Formula & Space group & Case & Method & Volume [Å^3/atom] & experimental value \\
\hline
GeSi$_{5}$ & I$\bar{4}$m2, #119 & at 4 GPa & TPSS & 19.9 & - \\
Ta & I4/mmm & - & LDA & 17.5 & Ta (P-421m): volume 18.41 Å³/atom (diffraction) \\
Ti$_{4}$AlC$_{2}$Bi & P$\bar{6}$m2, #187 & - & GGA-PBEsol & 14.6 & - \\
Ag2PbZrS4 & C2/m & - & PET-OMat-S (machine-learned potential) & 23.4 & - \\
Sn$_{2}$AuCu$_{2}$Ag & I4mm, #107 & - & LAK & 20.0 & - \\
ZnMgO$_{2}$ & Pm, #6 & -1% biaxial strain in the (010) plane & rigid-ion Morse (force field) & 11.8 & - \\
Ni$_{2}$Co$_{2}$SiGe & P3m1, #156 & - & GGA-PBE & 11.3 & - \\
Al$_{2}$InScO$_{6}$ & R3, #146 & +2% biaxial strain in the (11-20) plane & GGA-PBEsol & 10.2 & - \\
MgO (magnesium monoxide) & P4$_{2}$/mnm, #136 & -2% uniaxial strain along [001] & rigid-ion Morse (force field) & 12.6 & unstrained MgO (Fm-3m): volume 9.35 Å³/atom (300 K, diffraction) \\
GaInO$_{3}$ & C2/m, #12 & - & MACE-MPA-0 (machine-learned potential) & 12.0 & GaInO3 (P63/mmc): volume 11.42 Å³/atom (diffraction) \\
Sn$_{3}$Ge$_{5}$ & Cm, #8 & - & PET-MAD-S 1.6 (machine-learned potential) & 27.6 & - \\
GaInTe$_{2}$ & I222, #23 & +2.25% uniaxial strain along [100] & GGA-PBE & 31.3 & - \\
GaIn$_{3}$PSb$_{3}$ & Pmm2, #25 & +0.75% biaxial strain in the (001) plane & r2SCAN+D3(BJ)-ATM & 30.9 & - \\
Pt$_{7}$Co$_{6}$Fe & P4/mmm, #123 & -1.5% biaxial strain in the (001) plane & EAM (force field) & 12.8 & - \\
InPdAu$_{2}$ & P4/mmm, #123 & -1% biaxial strain in the (001) plane & LDA & 16.7 & - \\
LiGaCl$_{4}$ (lithium tetrachlorogallate) & C2/m, #12 & - & PET-OMat-S+D3(BJ) (machine-learned potential) & 21.0 & - \\
Sn$_{3}$Si$_{7}$C$_{2}$ & P3m1, #156 & at 4 GPa & PET-OMAD-S (machine-learned potential) & 19.8 & - \\
hexagonal lanthanum(III) oxide & P$\bar{3}$m1, #164 & - & r²SCAN & 16.4 & La2O3 (Ia-3): volume 18.62 Å³/atom (diffraction) \\
Ge$_{4}$As$_{2}$BrI & Cm, #8 & - & GGA-PBEsol & 23.8 & - \\
PtHfP$_{2}$Cl$_{2}$ & P2/m, #10 & - & GGA-PBE & 21.1 & - \\
RuNiGe2 & Pmn21 & - & MACE-MPA-0 (machine-learned potential) & 14.5 & - \\
NbTaSe$_{5}$ & I4mm, #107 & - & GGA-PBE & 40.0 & - \\
Sr3Hf2SnO9 & P4/mmm & at 7.5 GPa & GGA-PBE & 13.5 & - \\
GeGa$_{2}$Te$_{4}$ & I$\bar{4}$m2, #119 & - & LDA & 26.3 & - \\